Task: estimate the PBE result for tetragonal In₂PAs (No. 115) (biaxially strained by +2% in the (110) plane).
Answer: theoretical band-gap energy 0.0 eV

Q: What does HSE06+SOC give for PbSiCTe (R3m) (at 3 GPa)?
A: The theoretical band-gap energy is 0.2 eV.

Task: estimate the HSE06 result for trigonal Mo₂S₃Te (No. 156) (uniaxially strained by +1% along [112̄0], zero transverse strain).
Answer: theoretical band-gap energy 0.5 eV

When YNbO4 (monoclinic fergusonite, C2/c) at ambient pressure is measured, the band gap is 4.56 eV (powder, 300 K, diffuse reflectance).
Q: What does PBE give for YNbO4 (P-4m2) (at 8 GPa)?
A: The theoretical band-gap energy is 1.7 eV.

In the lab, GaTe0.5Se0.5 (alloy, monoclinic, C2/m) shows a band gap of 1.8 eV (nanostructure, photoluminescence).
Q: What does HSEsol give for Ga2TeSe (R3m) (remark: doubtful: the step to a band edge, which was taken from another method's bands, may not hold here)?
A: The theoretical band-gap energy is 0.7 eV.

Q: What does PBE0@PBE give for rhombohedral SnZn₂GeO₆ (No. 146)?
A: The theoretical band-gap energy is 4.0 eV.

In the lab, Mn2SeTe (alloy, P63mc) shows a band gap of 2.7 eV (film, UV-visible optical transmission).
Q: What does LDA (VWN) give for tetragonal Mn₂SeTe (No. 99)?
A: The theoretical band-gap energy is 0.0 eV.

Task: estimate the r2SCAN0 result for cubic Sn₂LaNaO₆ (No. 225) (under 7.5 GPa pressure).
Answer: theoretical band-gap energy 5.4 eV

Task: estimate the PBE result for cubic Ir₄MoTi (No. 216).
Answer: theoretical band-gap energy 0.0 eV

Task: estimate the PBEsol result for rhombohedral ZrLi₂SO₆ (No. 146).
Answer: theoretical band-gap energy 3.0 eV

In the lab, CuWO4 (P-1) shows a band gap of 2.3 eV (triclinic, wolframite-related, 300 K, optical absorption).
Q: What does PBE give for triclinic CuWO4 (P-1) (remark: doubtful: the gap is so narrow that the bands may be crossed or inverted)?
A: The theoretical band-gap energy is 0.1 eV.

Q: What does HSE06@PBE give for a two-dimensional (2D) nanosheet of Si₃C₅ (biaxial in-plane strain ε = -1.6%)?
A: The theoretical band-gap energy is 1.4 eV.

In experiments on unstrained SiC (3C, F-43m), the band gap is 2.2 eV (bulk).
Q: What does GW (G0W0 from LDA) give for 3C-silicon carbide (uniaxial strain ∥ [001]: -2.4%)?
A: The theoretical band-gap energy is 1.9 eV.

Q: What does TPSS give for orthorhombic VAlO₂Se₂ (No. 65) (at the lattice parameters of AlTaO₂Se₂)?
A: The theoretical band-gap energy is 0.0 eV.

Task: estimate the HSE06@PBE result for rhombohedral HfSi₂N₄ (No. 160) (biaxially strained by -1% in the (112̄0) plane).
Answer: theoretical band-gap energy 3.6 eV

Q: What does HSE06 give for monoclinic Ge₂InSbTe₅ (No. 8)?
A: The theoretical band-gap energy is 0.0 eV.

Q: What does PBEsol give for monoclinic TiZrHf₂O₈ (No. 8)?
A: The theoretical band-gap energy is 3.0 eV.

Q: What does PBE0 give for monoclinic W₂S₃Se (No. 8) (biaxially strained by +2% in the (100) plane)?
A: The theoretical band-gap energy is 1.9 eV.

Task: estimate the HSE06 result for YAlN2 (R3m).
Answer: theoretical band-gap energy 2.9 eV

Measurements on unstrained Cs2O (R-3m) find a band gap of 2.0 eV (approximate).
Q: What does HSE06@PBE give for anti-CdCl2-type Cs2O (R-3m) (-2.25% biaxial strain in the (0001) plane, other dimensions held)?
A: The theoretical band-gap energy is 2.5 eV.

Q: What does HSE06@PBE give for InGaAlN3 (Cc)?
A: The theoretical band-gap energy is 2.5 eV.

Q: What does PBE+D3(BJ) give for Hf3Ta2S2Se8 (Cm) (-1% biaxial strain in the (010) plane)?
A: The theoretical band-gap energy is 0.0 eV.

Task: estimate the r2SCAN+rVV10 result for monoclinic Al₄Ga₄N₅P₃ (No. 6) (uniaxial strain ∥ [001]: -2.25%).
Answer: theoretical band-gap energy 0.0 eV

Q: What does HSE06@PBE give for rhombohedral AlGa₂InO₆ (No. 146) (+2.4% (0001) biaxial strain, out-of-plane dimension fixed)?
A: The theoretical band-gap energy is 3.8 eV.